DFT results

crystal; symmetry; case; lab value; theory; remark; result
anatase-type O₂Sn; I4₁/amd, #141; -; O2Sn (P42/mnm): bulk modulus 203 GPa (polycrystal, ultrasonic); GGA-PBEsol; -; bulk modulus K 155 GPa
monoclinic AlGa₅N₆; Cm, #8; -; -; GFN1-xTB (tight binding); without LO-TO splitting; ω_max(Γ) 514 cm⁻¹
monoclinic GeO₇Sc₂Si; Cm, #8; at 12 GPa; -; rigid-ion Morse (force field); -; atomic volume 11 A^3/atom
CuAu-ordered In₀.₅Ga₀.₅P; -; -; -; LDA; -; atomic volume 22 A^3/atom
CdVO3; Cmcm; started as Cmcm; CdVO3 (Pnma): net moment 0.2 μB/atom (roughly, at 2 K, by SQUID magnetometry, on a polycrystal); GGA-PBEsol; -; total magnetic moment per atom 0.2 μB per atom
rhombohedral BGaP₂; R3m, #160; +0.5% uniaxial strain along [0001]; -; rSCAN; -; atomic volume 16 A^3/atom
Sc2InN3; P-3m1; +3% biaxial strain in the (0001) plane; -; r2SCAN+D3(BJ); -; calculated bandgap 1.5 eV
cubic AuLi₂Sb; F4̄3m, #216; -; volume 16.71 Å³/atom (diffraction); GGA-PBE; -; atomic volume 18 A^3/atom
cubic GaMg₃N; Pm3̄m, #221; -; -; GGA-PBEsol; -; bulk modulus K 77 GPa
rhombohedral InO₄ScZn; R3m, #160; -2.4% uniaxial strain along [11-20]; -; SevenNet-l3i5+D3(BJ) (machine-learned potential); without LO-TO splitting; ω_max(Γ) 612 cm⁻¹
CsCl-type MgTl; -; -0.75% biaxial strain in the (001) plane; -; PET-MAD-S 1.6 (machine-learned potential); -; "E(ε) − E(0) 0.054 meV/atom; mean biaxial stress (tension positive) -0.066 GPa"
cubic Laves phase CaPt₂; -; -; -; PET-OMat-S (machine-learned potential); -; "longitudinal sound speed in the polycrystalline material 3.965 km s⁻¹; polycrystalline transverse sound velocity 2.053 km s⁻¹; θD from elastic constants 256.1 K"
Ru3Rh2Al5; P4/mmm; -; -; SevenNet-0 (machine-learned potential); -; atomic volume 14 A^3/atom
hexagonal C₆Zn; P6/mmm, #191; on the lattice of AgC6; -; GFN1-xTB (tight binding); -; density of electronic states g(E) within roughly 0.2 eV on either side of the Fermi level 0.040 states/eV per atom
Sn3SeTe2; P-3m1; -1.5% biaxial strain in the (0001) plane; -; r²SCAN; -; "E(ε) − E(0) 3.416 meV/atom; mean biaxial stress (tension positive) -1.193 GPa"
InGa2As2Sb; P3m1; +4.5% biaxial strain in the (0001) plane, other dimensions held; -; GGA-PBE; -; calculated bandgap 0.0 eV
hexagonal CuTi; P6̄m2, #187; -; CuTi (amorphous): Young's modulus 96.7 GPa (293 K); EAM (force field); doubtful: it relaxed to a cell whose proportions differ from the given one's by over 8%; "isotropic shear modulus μ (Hill approximation) 33.45 GPa; Young's modulus (Voigt–Reuss–Hill average) 89.95 GPa; elastic modulus C11 137.1 GPa; elastic modulus C12 93.73 GPa; elastic modulus C13 55.80 GPa; elastic modulus C33 184.6 GPa"
tetragonal CoFe₃; P4/mmm, #123; -; -; r²SCAN; doubtful: it includes the strain energy of another functional's geometry; formation energy from the elements -0.1 eV atom⁻¹
orthorhombic ordered Ta₀.₅Nb₀.₅N; Pmma, #51; -1% uniaxial strain along [010]; -; r²SCAN; -; "cell length a 5.618 angstrom; lattice parameter b 2.932 angstrom; lattice parameter c 5.147 angstrom; theoretical density 11.83 g/cm³; average nearest-neighbor distance ⟨dNN⟩ 2.206 angstrom; shortest Ta nearest-neighbour distance 2.208 angstrom"
HfN; F-43m; -; HfN (Fm-3m): volume 11.53 Å³/atom (diffraction); LDA; -; atomic volume 14 A^3/atom
trigonal Si₂Sn; P3̄m1, #164; -; -; GFN1-xTB (tight binding); -; atomic volume 25 A^3/atom
willemite-II N₄Si₃; -; -; -; GGA-PBE; doubtful; hole effective mass mh* harmonically averaged over directions 1.357 mₑ
orthorhombic CCrNbSi; Pmm2, #25; -; -; r²SCAN; -; calculated bandgap 0.0 eV
rhombohedral AlIn₂LuO₆; R3, #146; -; -; GGA-PBE; doubtful; hole effective mass mh* harmonically averaged over directions 2.752 mₑ
tetragonal CoPd₂RuSi₈; P4mm, #99; -3% biaxial strain in the (001) plane; -; GGA-PBEsol; -; strain component in the direction normal to (001) 4.558 %
tetragonal HgInNaSc; P4/nmm, #129; -; -; r²SCAN; -; atomic volume 23 A^3/atom
wurtzite AsIn; -; -; "a = 4.274 Å (wurtzite); AsIn (zincblende, F-43m): density 5.667 g/cm³"; GGA-PBEsol; -; "cell length a 4.298 angstrom; lattice parameter c 7.062 angstrom; theoretical density 5.576 g/cm³; average nearest-neighbor distance ⟨dNN⟩ 2.636 angstrom; shortest In nearest-neighbour distance 2.636 angstrom; d_max from In to its first coordination shell 2.644 angstrom"
monoclinic Ag₃Au₂PdSn₂; Pm, #6; -; -; GGA-PBE; -; calculated bandgap 0.0 eV
cubic PbS₃SeSn₃; Pm3̄m, #221; -; -; r²SCAN; -; "theoretical density 5.952 g/cm³; average nearest-neighbor distance ⟨dNN⟩ 2.953 angstrom"
Cs2YAgF6; Fm-3m; +3% biaxial strain in the (110) plane; -; PET-MAD-S 1.6 (machine-learned potential); -; atomic volume 20 A^3/atom
orthorhombic Si₄TiV; F222, #22; -; -; PW91; -; calculated bandgap 0.0 eV
tetragonal ordered Ta₀.₅Nb₀.₅Ir; P4/mmm, #123; -1.6% biaxial strain in the (001) plane; -; r²SCAN; -; calculated bandgap 0.0 eV